DFT results

At the revPBE level, Pb$_{3}$CdS$_{4}$ [Pmmm] ((001) biaxial strain, ε = +1%) shows a computed band gap of 0.3 eV. At the rev-vdW-DF2 level, Sn$_{4}$SSe$_{2}$Te [Pm] shows a calculated density of 5.851 g/cm3, a mean nearest-neighbor separation of 2.765 Å, a cell parameter a of 4.581 Å, a unit-cell edge length b of 4.214 Å, a c-axis lattice parameter of 11.65 Å and a cell angle beta (conventional cell) of 90.01 degrees. At the r2SCAN level, HfTaNbC$_{3}$ [P$\bar{3}$m1] (P$\bar{3}$m1 ordering, 33% unlike pairs) shows a density of electronic states g(E) within roughly 0.4 eV on either side of the Fermi level of 0.283 states/eV per atom. According to PBE, ScInN$_{2}$ [R$\bar{3}$m] (ε_[0001] = +3%, uniaxial) has a computed band gap of 0.8 eV. According to PBEsol, O3-NaCoO$_{2}$ has an average volume per atom of 9 A^3/atom. According to MACE-MPA-0 (machine-learned potential), AuPdSnBi [P3m1] has a lowest q = 0 optical phonon frequency ν$_{opt}$ (minus sign if imaginary) of 63.97 cm^-1. According to PBE+D3(BJ), ZnSnN$_{2}$ [P$\bar{6}$m2] has an average volume per atom of 15 A^3/atom. At the PET-MAD-S 1.6 (machine-learned potential) level, HfTi$_{3}$Si$_{8}$ [Amm2] shows an E$_{form}$ of -0.5 eV/atom. Experiment gives unstrained KLaTiO4 (P4/nmm) a volume of 14.20 Å³/atom (298 K, diffraction). At the CHGNet 0.3.0 (machine-learned potential) level, KLaTiO$_{4}$ [P4/nmm] ((001) biaxial strain, ε = +1%) shows an average volume per atom of 15 A^3/atom. At the PBE+D3(BJ) level, MoCrS4 [P-6m2] shows a Hill shear modulus of 43.39 GPa, a modulus of elasticity (Hill average) of 104.6 GPa, an elastic constant C$_{11}$ of 223.5 GPa, an elastic constant C$_{12}$ of 53.42 GPa and an elastic constant C$_{13}$ of 10.71 GPa. According to PET-OMat-S (machine-learned potential), Li$_{2}$ZnTaO$_{4}$ [P$\bar{6}$m2] has a lowest q = 0 optical phonon frequency ν$_{opt}$ (minus sign if imaginary) of 49.40 cm^-1. As measured, Cs2AgInBr6 (Fm-3m) has an optical gap of 2.36 eV (powder, diffuse reflectance). At the HSE06 level, cubic Cs$_{2}$AgInBr$_{6}$ shows a computed band gap of 1.3 eV. At the r²SCAN+D4 level, In$_{3}$GaSe$_{4}$ [P3m1] ((0001) biaxial strain, ε = -2%) shows a CBM effective mass of 0.13 mₑ. At the PBEsol level, ZrN [P$\bar{6}$m2] shows a density of electronic states g(E) within roughly 0.2 eV on either side of the Fermi level of 0.739 states/eV per atom, a ⟨v$_{F}$⟩ of 3.203 10⁵ m/s and a ΔE relative to the B1 phase of 405.7 meV atom⁻¹. According to HSE06@PBE, InGaS2 [P-6m2] (on the lattice of InGaSe2) has a computed lowest direct bandgap of 1.203 eV. At the PET-OMat-S (machine-learned potential) level, SnSi$_{9}$C$_{2}$ [Cm] shows an average volume per atom of 18 A^3/atom. According to rigid-ion Morse (force field), Ba$_{2}$TiSnO$_{6}$ [P4/mmm] (ε_[001] = +1.2%, uniaxial) has an energy relative to the unstrained structure of 1.021 meV atom⁻¹ and a σ (uniaxial, tension positive) of 2.008 GPa. According to PBE+U, BiNiO$_{2}$F$_{2}$ [C2/c] has a maximum atom-resolved spin moment of 1.870 Bohr magnetons. As measured, NbAs (I41md) has a volume of 17.39 Å³/atom (diffraction). According to PBE, NbAs [Fm$\bar{3}$m] has an average volume per atom of 19 A^3/atom. At the LDA level, Cd3Br4Cl2 [P-1] (-3.6% biaxial strain in the (100) plane) (remark: doubtful) shows a hole effective mass m$_{h}$* harmonically averaged over directions of 1.042 mₑ. According to PBEsol, RuCu [P3m1] has an E$_{form}$ of 0.2 eV/atom. At the PBE+D3(BJ) level, MgCdTe$_{2}$ [P$\bar{4}$m2] (ε_[001] = -1.2%, uniaxial) shows an energy relative to the unstrained structure of 0.315 meV atom⁻¹ and a σ (uniaxial, tension positive) of -0.231 GPa. According to PBEsol, ScAlN$_{2}$ [R$\bar{3}$m] has an ε$_{s}$ of 31. At the PET-OMat-S (machine-learned potential) level, CdZnP$_{4}$ [F222] (lattice fixed to that of CdZnAs$_{4}$) shows a bulk modulus B$_{0}$ of 18 GPa.